Simulation summary

Q: What does r2SCAN+rVV10 give for AlPO4 (Fddd)?
A: The net magnetic moment μ is 0.00 Bohr magnetons per atom.

Task: estimate the r2SCAN meta-GGA result for NbF (C2/m).
Answer: average volume per atom 14.3 Å³ per atom

Task: estimate the r2SCAN meta-GGA result for Fe₃GdB₂ (P6/mmm).
Answer: formation energy per atom -0.20 eV atom⁻¹

Task: estimate the r2SCAN+rVV10 result for CoCs₂Br₄ (Pnma).
Answer: formation energy per atom -1.50 eV atom⁻¹

Q: What does a study of an altermagnet's splitting in HSE06 (with r2SCAN's k-mesh correction) give for MgCuO₂ (I4₁/amd) (remark: from a coarse k-mesh)?
A: The mean altermagnetic spin-splitting energy calculated with the HSE06 hybrid functional is 0.060 eV.

Task: estimate the r2SCAN meta-GGA result for MgBeAl4Si2N8 (P1).
Answer: average volume per atom 9.9 Å³ per atom

Task: estimate the r2SCAN meta-GGA result for Ir2Zn3Sn5 (P4/mmm).
Answer: formation energy per atom 0.05 eV atom⁻¹

Task: estimate the r2SCAN meta-GGA result for Rh₃Fe₂Nb (P4/mmm).
Answer: formation energy per atom -0.35 eV atom⁻¹

Q: What does r2SCAN meta-GGA give for TiPd₂TlO₅ (Pmmm)?
A: The average volume per atom is 12.8 Å³ per atom.

Task: estimate the r2SCAN meta-GGA result for Ta3MoNi8Ga4 (Pm-3m).
Answer: G 49 GPa and modulus of elasticity 136 GPa

Task: estimate the HSE06 hybrid DFT result for VCu₃O₆ (P1̄).
Answer: average volume per atom 11.4 Å³ per atom

Q: What does r2SCAN meta-GGA give for the (0001) surface of Mo2O3 (R-3c)?
A: The workfunction is 4.61 eV.

Q: What does r2SCAN+D4 give for Bi₂Se₃ (Fddd)?
A: The net magnetic moment μ is 0.00 Bohr magnetons per atom.

Q: What does r2SCAN+U give for CaFe₂C₄O₁₂ (P1̄)?
A: The energy above the lowest-energy combination of other phases is 5 meV atom⁻¹.

Q: What does DFT (PBEsol) give for TiTa7Fe4Ir6Sn8 (P-4m2)?
A: The formation energy per atom is -0.39 eV atom⁻¹.

Task: estimate the r2SCAN meta-GGA result for Ga₃Mn₂ (P4/mmm).
Answer: mass density 7.02 g cm⁻³, energy above the lowest-energy combination of other phases 16 meV atom⁻¹, E_coh per atom 3.18 eV atom⁻¹ and density of states at the Fermi energy 0.44 per eV per atom

Q: What does r2SCAN meta-GGA give for CuCa₂TeO₆ (P2₁/c) (remark: not an altermagnet)?
A: The spin polarisation of the current along its most favourable direction is 0.00 %, the maximum altermagnetic splitting ΔE_max is 0.00 eV and the average AM spin splitting is 0.000 eV.

Q: What does r2SCAN meta-GGA give for CaLi₅F₇ (Cmcm)?
A: The average volume per atom is 9.3 Å³ per atom.

Task: estimate the DFT (PBEsol) result for ThTe₂ (Pnma).
Answer: compression modulus 70 GPa

Task: estimate the r2SCAN meta-GGA result for Ru₂CaSe₅ (Pc).
Answer: average volume per atom 20.6 Å³ per atom

Q: What does r2SCAN meta-GGA give for Sr₄ON₂ (P2/m)?
A: The net magnetic moment μ is 0.01 Bohr magnetons per atom.

Q: What does r2SCAN+U give for CoCuRbO₂ (P2₁)?
A: The maximum on-site magnetic moment is 2.45 μ_B, the magnetisation μ0M is 0.00 T and the magnetic energy difference ΔE = E_other − EFM (lowest-energy other order) is -55.3 meV per magnetic atom.

Task: estimate the r2SCAN meta-GGA result for CuPd₃Ni₄(104) surface (P4/mmm).
Answer: surface energy γ 1.68 J/m2

Task: estimate the r2SCAN+rVV10 result for CrFe3As3 (C2/m).
Answer: average volume per atom 15.0 Å³ per atom

Q: What does r2SCAN+U give for CuKO₂ (Fd3̄m)?
A: The average volume per atom is 12.0 Å³ per atom.
As measured, CuKO2 (Cmcm) has a volume of 17.39 Å³/atom (diffraction).

Task: estimate the r2SCAN+rVV10 result for RhScTe₃ (P3̄1c) (no spin).
Answer: calculated band gap Eg 0.00 eV

Q: What does r2SCAN meta-GGA give for IrRuO₃ (R32)?
A: The formation energy per atom is -0.70 eV atom⁻¹.

Task: estimate the r2SCAN meta-GGA result for AlFeMgTe₄ (P3m1).
Answer: compression modulus 21 GPa

Q: What does r2SCAN+DMFT at 1200 K with a fixed double counting, paramagnetic give for GaFe₆Ge (Fm3̄m) (double counting: fixed, kelvin: 1200)?
A: The Eg (DMFT, paramagnetic) is 0.0 eV and the largest long-time local moment (z component, paramagnetic DMFT) is 1.74 μ_B.

Task: estimate the PBEsol, at 300 K with vibrations result for Al₁₇BeFe₉ (I4mm).
Answer: V(300 K) from PBEsol including phonons 12.43 Å³ per atom

Q: What does r2SCAN+U give for Al₂CoMg₃O₈ (C2/m)?
A: The formation energy per atom is -2.73 eV atom⁻¹.

Task: estimate the r2SCAN meta-GGA result for AlCo₂Ge (Fm3̄m).
Answer: calculated band gap Eg 0.00 eV